Ca2SBr2 [R-3m] / HSE06 hybrid DFT / calculated least direct gap: 5.37 eV
TlTaS3 [No. 62] / G0W0 with spin-orbit coupling / calculated band gap: 1.1 eV [experiment: band gap 0.78 eV (chain structure of edge-sharing double octahedra, powder, optical measurement)]
PdCuC [No. 156] / r2SCAN meta-GGA / formation energy: 0.8 eV per atom
InTi3N5 [No. 6] / r2SCAN meta-GGA / density: 4.32 g/cm³ / energy above competing phases: 77 meV/atom / cohesive energy: 5.76 eV/atom / states at Fermi level: 0.27 per eV per atom